InGaN₂ (indium gallium nitride) [I4̄2d]
functional: r2SCAN+rVV10
calculated E_g: 0.77 eV
lab value: In0.5Ga0.5N (alloy, wurtzite, P63mc): band gap 1.75 eV (film, 295 K, optical absorption)

intermetallic Co₂Al [P4/mmm]
functional: r²SCAN
shear modulus μ: 111 GPa
Young modulus: 277 GPa

intermetallic ScMo₂Al₄(112) slab [I4/mmm]
functional: r²SCAN
WF: 4.27 eV

intermetallic MoGa₂(010) slab [Cmcm]
functional: the study of adsorption in HSE06+D4 (starting from r2SCAN's structures)
HSE06+D4 adsorption energy of hydrogen: -0.35 eV
HSE06+D4 adsorption energy of sulfur: -1.50 eV
hydrogen adsorption energy minus sulfur adsorption energy using HSE06 with the D4 dispersion correction: 1.15 eV

Ge1 N2 Ti4 [P6₃/mmc]
functional: r²SCAN
remark: the magnetic order is undecided
magnetic moment per atom: 0.00 μB/atom

Ca5BC4Cl3 [Cmcm]
functional: the study of doping limits (r2SCAN+rVV10, against HSE06's band edges)
n-type dopability limit below the conduction-band minimum (CBM): -0.36 eV
p-type doping limit above the VBM: 0.77 eV

strontium vanadate fluorapatite (Sr₅V₃O₁₂F)
functional: r2SCAN+rVV10
shear modulus μ: 36 GPa
Young modulus: 93 GPa
lab value: Young's modulus 120 GPa (single crystal)

LaScNi2Si2 [P-3m1]
functional: r²SCAN
shear modulus μ: 68 GPa
Young modulus: 170 GPa

Cs₂MgSnTe₄ (cesium magnesium tin telluride) [I4̄2m]
functional: a fit to the RPA's screening (on r2SCAN's bands)
inverse screening length μ: 1.12 Å⁻¹

Mn₄Si₇ (manganese silicide) [P4̄c2], non-spin-polarized
functional: r²SCAN
formation energy: -0.24 eV/atom
lab value: Mn4Si7 (P-4c2): formation enthalpy -308.5 kJ/mol (298 K)

Ti3P-type Nb3Si [P42/n], interstitial N
functional: r²SCAN
interstitial nitrogen binding energy: 1.33 eV
volume change on inserting one N atom: 4.6 Å³
net spin moment change of the simulation cell after inserting one nitrogen atom: 0.00 μB

Y2AlTe [Cmcm]
functional: r2SCAN+rVV10
volume per atom: 27.0 Å3/atom